DFT results

When In8N7As (space group No. 8) is calculated with DFT (PBE) (remark: doubtful: the k-mesh, or the interpolation on it, may be too coarse), the cell length a is 24.84 Å, the lattice constant b is 3.626 Å, the cell parameter along the c axis is 6.400 Å, the crystal density is 6.503 g/cc, the mean nearest-neighbour distance is 2.212 Å and the ∠(a, c) of the conventional cell is 104.8 °.

We ran DFT (PBEsol) on ZrTa2C3 (space group C2/m) (+0.75% biaxial strain in the (001) plane) and found that its cell length a is 16.68 Å, its lattice constant b is 3.214 Å, its cell parameter along the c axis is 5.502 Å, its crystal density is 11.70 g/cc, its mean nearest-neighbour distance is 2.241 Å and its distance from tantalum to the closest atom in its first coordination shell is 2.219 Å.

When BaSrTi2O6 (space group No. 123) (uniaxially strained by +0.5% along [001]) is calculated with rigid-ion Morse (force field), the strain energy per atom is 0.135 meV atom⁻¹ and the tension-positive uniaxial stress is 0.717 GPa.

When h-BN (space group No. 194) (uniaxially strained by +1.6% along [1-100]) is calculated with GFN1-xTB (tight binding), the calculated band-gap energy is 3.30 eV. When unstrained BN (hexagonal, P63/mmc) is measured, the band gap is 6.4 eV (approximate).

We ran DFT (PBEsol) on GeWO5 (space group No. 107) (at a pressure of 3 GPa) and found that its change in cell volume is -2.121 %.

When ZrNbSi2 (space group No. 26) is calculated with DFT (PBEsol), the DOS near E_F (about ±0.2 eV) is 0.462 states/eV per atom.

When InNbO4 (space group No. 65) (biaxially strained by +1% in the (001) plane) is calculated with DFT-LDA, the mean atomic volume is 12.3 Å^3/atom. Experiment gives unstrained InNbO4 (P2/c) a volume of 11.96 Å³/atom (diffraction).

We ran HSE06@PBE on SnGeO4 (space group No. 65) (+5.4% shear, axes [001] and [010]) and found that its calculated smallest direct gap is 2.748 eV.